First-principles data

DFT (r2SCAN) run on α-quartz-type GaAsO4 finished: C33 = 97.6 GPa, C44 = 29.5 GPa, C66 = 16.8 GPa; vs experiment: C33 103.5 GPa (single crystal, Brillouin spectroscopy), C44 30.7 GPa (single crystal, Brillouin spectroscopy), C66 19.12 GPa (single crystal, Brillouin spectroscopy)
DFT (PBE) run on scheelite-type SrMoO4 finished: static ε_r = 10; vs experiment: static permittivity 9.49 (ceramic, microwave frequency)
revPBE+D3 run on alpha-Mg3Bi2 in P-3m1, trigonal finished: ΔH_f = -0.2 eV atom⁻¹; vs experiment: formation enthalpy -36.5 kcal/mol, or -0.317 eV/atom
vdW-DF2 run on C15 ZrZn2 in Fd-3m finished: speed of sound for longitudinal waves = 4.61 km/s, transverse acoustic velocity = 2.55 km/s, T_Debye = 322 K; vs experiment: Debye temperature 327 K (cubic Laves phase, MgCu2 type, polycrystal, calorimetric, at 0 K, zero field)
RPBE run on face-centered cubic Pb finished: cell parameter a = 5.109 Å; vs experiment: a = 4.92 Å (fcc)
revPBE+D3 run on pyrite-type SiP2 in Pa-3, cubic finished: volume per atom = 15 Å^3/atom; vs experiment: volume 15.28 Å³/atom (diffraction)
r2SCAN0 run on CuAs2O4 in P42/mbc, tetragonal finished: volume per atom = 15 Å^3/atom; vs experiment: volume 14.65 Å³/atom (diffraction)
DFT (PBE) run on cubic Ag2MoO4 finished: high-frequency dielectric constant = 5.06
DFT (PBEsol) run on chalcopyrite LiInTe2 in I-42d, tetragonal finished: volume per atom = 32 Å^3/atom
BLYP run on TeCl4 in C2/c (remark: it relaxed far from the starting structure) finished: volume per atom = 130 Å^3/atom; vs experiment: volume 30.23 Å³/atom (diffraction)
CAM-B3LYP run on A-type Ce2O3, on the r2SCAN+U structure finished: computed smallest valence-to-conduction band separation at the same k-point = 6.47 eV; vs experiment: band gap 2.4 eV (optical measurement)
r2SCAN+D3 run on Pb2Nb2O3(SeO3)4 in C2/c, monoclinic finished: volume per atom = 15 Å^3/atom; vs experiment: volume 15.45 Å³/atom (293 K, diffraction)